Calculated properties

When SrCaPtAu [F-43m] is calculated with LAK, the volume per atom is 25.8 A^3/atom. We ran MACE-MPA-0 (machine-learned potential) on LiZrRhSn [F-43m] and found that its volume per atom is 16.7 A^3/atom. We ran PET-MAD-S 1.6+D3(BJ) (machine-learned potential) on Cd2SSe [P3m1] ((1,1) superlattice) and found that its volume per atom is 26.6 A^3/atom. When Cu3Ir4Si2 [P-3m1] is calculated with r2SCAN+SOC, the volume per atom is 12.7 A^3/atom. We ran PBEsol on CNbV [P4/nmm] and found that its volume per atom is 11.9 A^3/atom. We ran PBEsol on Co6TaV [Cmmm] and found that its volume per atom is 11.2 A^3/atom. When Ge6SSe3Te2 [Pmm2] is calculated with SevenNet-0 (machine-learned potential), the volume per atom is 25.7 A^3/atom. When Ca3AlO [Pm-3m] is calculated with LDA, the volume per atom is 21.4 A^3/atom. We ran r2SCAN on AlB2InP4 [Pmm2] (P = 5 GPa) and found that its volume per atom is 16.1 A^3/atom. We ran rVV10 on SZn [R-3m] and found that its volume per atom is 20.8 A^3/atom. In experiments on SZn (P63mc), the volume is 19.81 Å³/atom (diffraction). When RuS2 [P42/mnm] is calculated with LDA, the volume per atom is 16.6 A^3/atom. Measurements on RuS2 (Pa-3) find a volume of 14.72 Å³/atom (diffraction). When CO [P213] is calculated with rev-vdW-DF2, the volume per atom is 21.0 A^3/atom.